At the DFT-r2SCAN level, a random substitutional alloy of (GaxCo1−x)2O3 (x = 0.9585) (C2/m) shows a volume of 10.4 Å³ per atom.

At the DFT-r2SCAN level, Ba4In6O13 (Iba2) shows a volume of 15.8 Å³ per atom. Experimentally, it has a volume of 15.51 Å³/atom (diffraction).

According to r2SCAN+U, a random alloy of La0.5Y0.5VO3 (P21/c) has a volume of 11.8 Å³ per atom.

At the r2SCAN+rVV10 level, Br2HfS2 (P-1) shows a volume of 25.9 Å³ per atom.

According to r2SCAN+rVV10, GeSb4Se4 (P-3m1) has a volume of 27.2 Å³ per atom.

At the DFT-r2SCAN level, a random substitutional alloy of (GdxY1−x)2WO6 (x = 0.375) (P2_12_12_1) shows a volume of 13.2 Å³ per atom.

At the DFT-r2SCAN level, BN3Zr4 (Pm-3m) shows a volume of 12.6 Å³ per atom.

At the DFT-r2SCAN level, a random substitutional alloy of Lu2Ru1.5Ti0.5O7 (Fd-3m) shows a volume of 11.5 Å³ per atom.

According to r2SCAN+U+rVV10, F2MoO (Immm) has a volume of 12.9 Å³ per atom.

At the DFT-r2SCAN level, Cu4La3O2P4 (I4/mmm) shows a volume of 16.9 Å³ per atom.

According to DFT-r2SCAN, Cu3Ti (Pmmn) has a volume of 12.6 Å³ per atom.

According to DFT-r2SCAN, SSiZr (P4/nmm) has a volume of 17.1 Å³ per atom. When it is measured, the volume is 16.86 Å³/atom (diffraction).